DFT results

formula, space group, case, experiment, method, volume [Å^3/atom]
Hf2KLaO6, "Amm2, no. 38", -, -, MACE-MPA-0 (machine-learned potential), 14.1
AlBiSb2, "P-4m2, no. 115", -, -, DFT-PBEsol, 35.4
alpha-quartz beryllium fluoride, "P3_121, no. 152", (0001) in-plane biaxial strain of -0.75%, "unstrained BeF2 (P3121): volume = 11.21 Å³/atom (100 K, diffraction)", MACE-MPA-0+D3(BJ) (machine-learned potential), 11.6
CHf2N, "Fd-3m, no. 227", -, -, PET-OMat-S (machine-learned potential), 12.1